Simulation summary

r²SCAN gives caesium perchlorate (CsClO4) (P4/n, no. 85) an average volume per atom of 18.2 A^3/atom. In the lab, CsClO4 (F-43m) shows a volume of 21.01 Å³/atom (diffraction). r2SCAN+rVV10 predicts that MnCoCdLi3Rb3Se6 (C2/m, no. 12) has an average volume per atom of 24.9 A^3/atom. r²SCAN predicts that MnFeHfN3 (Cmc21) has an average volume per atom of 11.8 A^3/atom. r²SCAN predicts that CoSi (P21/c) has an average volume per atom of 10.5 A^3/atom. r2SCAN+rVV10 predicts that MoFeGe (molybdenum iron germanide) (F-43m, no. 216) has an average volume per atom of 14.4 A^3/atom. r²SCAN predicts that intermetallic Ti5Co8Rh2In5 (I4/mmm, no. 139) has an average volume per atom of 14.3 A^3/atom. r²SCAN gives AgTiNbO5 (C2/m) an average volume per atom of 14.0 A^3/atom. r2SCAN+U gives ZnCrO3 (zinc chromium oxide) (P-1, no. 2) an average volume per atom of 10.0 A^3/atom. r²SCAN predicts that LuNbO3 (P63/mcm) has an average volume per atom of 12.9 A^3/atom. r²SCAN predicts that Cu3GaO6 (copper gallium oxide) (R3, no. 146) has an average volume per atom of 9.5 A^3/atom. r2SCAN+U gives GaFe3Ni2Mg3O11 (R3m, no. 160) an average volume per atom of 10.7 A^3/atom. r2SCAN+rVV10 predicts that molybdenum(VI) sulfide (MoS3) (P-1, no. 2) has an average volume per atom of 18.2 A^3/atom.